First-principles data

Q: What does DFT (PBE) give for Zr6FeTe2 (P-62m)?
A: The density of electronic states g(E) within roughly 0.2 eV on either side of the Fermi level is 0.848 states/eV per atom.

Task: estimate the r2SCAN meta-GGA result for chromium aluminium carbide MAX phase (P63/mmc) (pressure: 3 GPa).
Answer: atomic volume 10.7 Å³ per atom

Task: estimate the MACE-MPA-0 (machine-learned potential) result for B-type scandium sesquioxide.
Answer: relative total energy (R-3c phase taken as zero) 35.15 meV atom⁻¹

Q: What does PET-OMat-S+D3(BJ) (machine-learned potential) give for aurous iodide (P42/ncm)?
A: The atomic volume is 31.3 Å³ per atom.
In experiments on it, the volume is 32.48 Å³/atom (diffraction).

Task: estimate the DFT-LDA result for L12 CrPt3 (Pm-3m) (remark: without LO-TO splitting).
Answer: highest optical phonon frequency at Γ 208 cm^-1

Q: What does PBE+U give for NaYMnO4 (Pbcm)?
A: The enthalpy of formation is -2.61 eV/atom.

Task: estimate the r2SCAN meta-GGA result for H2HgGeO4 (Pmc21) (at the lattice parameters of H2HgSiO4) (remark: doubtful: a control may not isolate what it is meant to, or may not be quite as described).
Answer: nearest-neighbor distance averaged over all atoms 1.393 Å and mean Ge-site bond distance (CN = 6) 1.894 Å

Task: estimate the HSE06@PBE result for ferroelectric orthorhombic zirconium(IV) oxide (uniaxial [100] strain of -2.4%).
Answer: computed min. direct gap 6.022 eV
Experiment gives unstrained ZrO2 (monoclinic, P21/c) a smallest direct gap of 5.3 eV (electron energy loss spectroscopy).

Q: What does DFT (PBE) give for SrAgBi (P63/mmc)?
A: The atomic volume is 31.0 Å³ per atom.
Measurements on SrAgBi (P63/mmc) find a volume of 29.10 Å³/atom (diffraction).

Q: What does revPBE give for hexagonal Sb2Te (ε_biax = -0.5% in the (0001) plane) (remark: doubtful)?
A: The density of electronic states g(E) within roughly 0.2 eV on either side of the Fermi level is 0.090 states/eV per atom.

Q: What does TPSS give for TiTaC2 (C2/m) (uniaxial [001] strain of +1.5%)?
A: The computed band gap is 0.00 eV.

Q: What does DFT (PBEsol) give for Hf3Ta2Se8Te2 (P3m1) (at 0.5 GPa)?
A: The density of electronic states g(E) within roughly 0.4 eV on either side of the Fermi level is 0.377 states/eV per atom.

Task: estimate the PET-OMat-S (machine-learned potential) result for TiVO4 (Pc).
Answer: minimum optical phonon frequency ω_min at the Γ point (imaginary modes negative) 40.92 cm^-1

Q: What does DFT-LDA give for Al4TeSeS2 (P3m1) (pressure: 6 GPa) (remark: without LO-TO splitting)?
A: The highest optical phonon frequency at Γ is 501 cm^-1.

Task: estimate the r²SCAN+rVV10 result for W2Mo2SeTe7 (Pm) (applied [010]–[001] shear of +6.75%).
Answer: nearest-neighbor distance averaged over all atoms 2.708 Å, shortest Se–X distance (X in the first shell) 2.629 Å and longest Se–X distance (X = first-shell neighbor) 2.716 Å

Q: What does DFT (PBE) give for Zr3VN4 (Pm-3m) (ε_biax = +1% in the (001) plane)?
A: The computed band gap is 0.00 eV.

Q: What does PET-OMAD-S (machine-learned potential) give for K2NiF4-type Ba2ZrS4 (ε_biax = +0.5% in the (001) plane)?
A: The minimum optical phonon frequency ω_min at the Γ point (imaginary modes negative) is 41.11 cm^-1.

Q: What does DFT (PBEsol) give for Si7C (P-43m)?
A: The a is 5.162 Å, the volumetric mass density is 2.519 g/cc, the nearest-neighbor distance averaged over all atoms is 2.122 Å, the shortest C–X distance (X in the first shell) is 2.001 Å and the longest C–X distance (X = first-shell neighbor) is 2.001 Å.

Task: estimate the PET-MAD-S 1.6 (machine-learned potential) result for Ta2O5 (Cmmm) (-1% biaxial strain in the (100) plane).
Answer: E(ε) − E(0) 4.262 meV atom⁻¹ and mean in-plane stress (negative in compression) -5.020 GPa

Task: estimate the PW91 result for AlBN2 (Cm) (+1% biaxial strain in (001), no Poisson relaxation).
Answer: computed min. direct gap 2.752 eV

Task: estimate the r2SCAN meta-GGA result for Ba2PbHfO6 (P4/mmm).
Answer: atomic volume 15.1 Å³ per atom

Task: estimate the DFT (PBE) result for MgHgSe10 (C2/m).
Answer: density of electronic states g(E) within roughly 0.4 eV on either side of the Fermi level 0.225 states/eV per atom

Q: What does PBE+U give for Y4CoO7 (P-1)?
A: The largest on-site spin moment is 2.580 μ_B.

Q: What does DFT-LDA give for 2H-molybdenum(IV) telluride (ε_biax = +1.5% in the (0001) plane)?
A: The E(ε) − E(0) is 5.598 meV atom⁻¹ and the mean in-plane stress (negative in compression) is 2.364 GPa.